Experimentally, CaTa4O11 (P6322) has a density of 7.54 g/cm³ (calciotantite). When calciotantite (CaTa4O11) is calculated with r2SCAN meta-GGA, the calculated density is 7.58 g/cm3, the energy above the convex hull of competing phases is -13 meV per atom and the cohesive energy Ec is 7.29 eV/atom.

We ran r2SCAN meta-GGA on Y3O4Br (space group Cmcm) and found that its magnetic moment per atom is 0.00 μ_B/atom.

When Pr2Cu2Sn3 (space group Cmcm) is calculated with r2SCAN meta-GGA, the atomic volume is 23.6 A^3/atom.

When SmPtGe (space group Pnma) is calculated with GGA-PBEsol, the Allen–Dynes logarithmic average frequency is 10.9 meV, the defect-free London length λL is 67 nm, the clean-limit coherence length is 279 nm, the Fermi-surface variation of the superconducting energy gap Δ is 38 % and the product λ⟨ω²⟩ of EPC constant and mean square phonon frequency is 87 meV².

We ran r2SCAN meta-GGA on a (121) slab of Pu2AlSi2 (space group Immm) and found that its surface energy per unit area is 1.15 J/m².

Measurements on Mg2Si (Fm-3m) find a volume of 21.22 Å³/atom (diffraction). When Mg2Si (space group Fm-3m) is calculated with r2SCAN meta-GGA, the atomic volume is 21.1 A^3/atom.

We ran r2SCAN+rVV10 on ordered In1.5Al0.5Cl3 (space group Cmc21) and found that its atomic volume is 31.1 A^3/atom.

When Hf4O (space group Cmce) is calculated with r2SCAN, intrinsic part, bands filled at 300 K, the r²SCAN intrinsic SHC for a spin current polarized along its flow direction is 214 ħ/e S/cm and the spin Hall conductivity (r2SCAN) is -140 ħ/e S/cm.

When a (110) slab of Aurivillius-phase strontium bismuth niobate (space group Cmc21) is calculated with r2SCAN+rVV10, the surface energy per unit area is 1.14 J/m².

We ran r2SCAN meta-GGA on Tb4CoAg (space group F-43m) and found that its modulus of elasticity in shear is 19 GPa and its modulus of elasticity is 51 GPa.

When a (11-1) slab of AgRhS2 (space group P21/m) is calculated with r2SCAN+rVV10, the surface energy per unit area is 0.82 J/m².

We ran Boltzmann equation in r2SCAN on ordered Mg0.75Zn0.25Se (space group I-42m) (temperature: 300, grain: 20) and found that its average lattice thermal conductivity at room temperature from the Boltzmann transport equation with r2SCAN is 14.88 W/m-K, its lattice contribution to the thermal conductivity along the least conducting axis at room temperature, calculated by solving the BTE with the r²SCAN functional is 14.52 W/m-K, its max/min LTC anisotropy at room temperature (DFT-r2SCAN + BTE) is 1.04, its r2SCAN BTE mode-averaged phonon linewidth normalized by frequency at room temperature is 0.76 %, its fraction of the phonon thermal conductivity carried by interband tunneling at room temperature (r2SCAN BTE) is 0.77 % and its r²SCAN κl,avg at room temperature and grain size d = 20 nm is 3.25 W/m-K.

When Mn2FeAl3 (space group P4/mmm) (gap: HSE06) is calculated with r2SCAN, with independent particles, the absorber thickness for OD = 3 at λ = 193 nm is 42 nm, the Re(ñ) of the film at 193 nm is 1.82 and the extinction coefficient k of the film at 193 nm is 2.52.

When CaMo5O8 (space group P21/c) is calculated with HSE06 hybrid DFT, the ΔEf is -1.96 eV/atom.

We ran HSE06 hybrid DFT on Cu3NbTe3S (space group R3m) and found that its calculated minimum direct energy gap is 2.22 eV.

When Zr5Te4 (space group I4/m) is calculated with r2SCAN, from the optical spectrum, the conduction-electron plasma energy is 2.49 eV.

We ran Boltzmann equation in r2SCAN+rVV10 on ordered Ag2Te0.5S2.5 (space group I4/m) and found that its average frequency-normalised phonon broadening at room temperature from r2SCAN including dispersion interactions is 11.1 %.

We ran r2SCAN meta-GGA on ordered CaZr0.25Ti0.75GeO5 (space group P-1) and found that its calculated density is 4.23 g/cm3, its energy above the convex hull of competing phases is 5 meV per atom and its cohesive energy Ec is 6.03 eV/atom.

When Co5Ga6 (space group Immm) is calculated with r2SCAN, from the Fermi surface, the ⟨ωp⟩ is 2.90 eV.

When Li2PbGeS4 (space group I-42m) (temperature: 600, bands: hse06, carriers: holes, doping: 19) is calculated with phonons at Γ and the response to a field (r2SCAN+rVV10), the AMSET input static dielectric constant ε0 is 66.0 and the effective polar phonon energy is 20 meV.

We ran HSE06 hybrid DFT on BaW2O6 (space group Cmcm) and found that its magnetic moment per atom is 0.10 μ_B/atom.

When SiTeS (space group C2/m) is calculated with r2SCANh, the calculated minimum direct energy gap is 2.63 eV, the calculated E_gap with SO coupling is 2.25 eV, the calculated density is 3.14 g/cm3 and the energy above the convex hull of competing phases is 27 meV per atom.

We ran Boltzmann equation in the hybrid HSE06 on trirutile LiFe2F6 (space group P42nm) (temperature: 300) (remark: without scattering by spins) and found that its mean phonon thermal conductivity at room temperature from Boltzmann transport with the HSE06 hybrid functional is 2.57 W/m-K, its LTC in the most thermally resistive direction at room temperature from the phonon Boltzmann equation at the HSE06 level is 2.05 W/m-K and its max/min LTC anisotropy at room temperature (DFT-HSE06 + BTE) is 1.38.

We ran r2SCAN meta-GGA on the (310) surface of Na3LaO3 (space group Pm-3m) and found that its surface energy per unit area is 0.73 J/m².

We ran r2SCAN meta-GGA on Ti3S (space group Cmcm) and found that its net transport spin polarization along the majority-spin direction is 0.00 %, its minimum plasma frequency over all directions is 2.36 eV, its maximum plasma frequency over all directions is 2.53 eV, its resistivity scaling figure of merit ρ0 × λ is 20.0 10⁻¹⁶ Ω m², its resistivity times electron mean free path along the axis where the product is smallest is 18.8 10⁻¹⁶ Ω m² and its product of bulk resistivity and mean free path along the least favourable axis is 20.9 10⁻¹⁶ Ω m².

When kermesite (antimony oxysulfide) is calculated with r2SCAN+rVV10, the lattice thermal conductivity κa at room temperature from r2SCAN BTE calculations is 1.37 W/m-K, the BTE-calculated b-direction phonon thermal conductivity κph at room temperature in r2SCAN is 4.31 W/m-K, the c-axis lattice thermal conductivity at room temperature from the Boltzmann transport equation with r2SCAN is 1.12 W/m-K, the mean free path above which phonons carry half of the heat at room temperature (Boltzmann transport, r²SCAN) is 21.2 nm, the isotope-pure κph at room temperature, averaged over directions (BTE, r2SCAN) is 2.12 W/m-K and the four-phonon scattering fraction for heat-carrying modes at room temperature from the Boltzmann transport equation with r2SCAN is 12.0 %.

When MgHgTeSe (space group R3m) (temperature: 300, mass of: Hg, mass: 112.4) is calculated with Boltzmann equation in r2SCAN+rVV10, with Hg's mass set to 112.4, the share of κ_lat due to interband phonon tunnelling at room temperature (r2SCAN, Boltzmann equation, mass substitution on one element) is 5.50 %, the four-phonon contribution to the total scattering rate of heat-carrying phonons at room temperature with one element's mass modified (BTE, r2SCAN) is 35.4 %, the mean free path Λ50 at which the normalized cumulative κ_lat reaches 0.5 (r²SCAN BTE, one element's mass modified, T = 300 K) is 10.7 nm, the r2SCAN phonon thermal conductivity in the a direction at room temperature from Boltzmann transport theory with one element's mass artificially altered is 2.12 W/m-K, the κL along b at room temperature (r2SCAN, phonon BTE, modified mass for one element) is 2.12 W/m-K and the κL along c at room temperature (r2SCAN BTE, mass of one atomic species changed) is 1.03 W/m-K.

We ran Meep, on r2SCAN on CaPdGe (space group Pnma) and found that its wire-grid PER at 365 nm is 18.8 dB and its wire-grid polarizer transmittance at 365 nm is 63 %.

We ran r2SCAN+rVV10 on Ti3SnO (space group Cmcm) and found that its ΔEf is -1.36 eV/atom.

We ran r2SCAN+rVV10 on AcIr2In2 (space group I4/mmm) and found that its ΔEf is -0.55 eV/atom.

When PbTeO3 (space group P41) is calculated with r2SCAN+rVV10, the ΔEf is -1.27 eV/atom.

When BaGe2P2 (space group P42mc) is calculated with Boltzmann equation in the hybrid HSE06, the fraction of the lattice thermal conductivity due to wave-like tunneling at room temperature with the HSE06 hybrid functional is 6.94 %, the max/min LTC anisotropy at room temperature (DFT-HSE06 + BTE) is 1.03, the LTC in the most thermally resistive direction at room temperature from the phonon Boltzmann equation at the HSE06 level is 2.12 W/m-K, the mean phonon Γ/ω (HSE06, 300 K) is 2.0 % and the mean phonon thermal conductivity at room temperature from Boltzmann transport with the HSE06 hybrid functional is 2.17 W/m-K.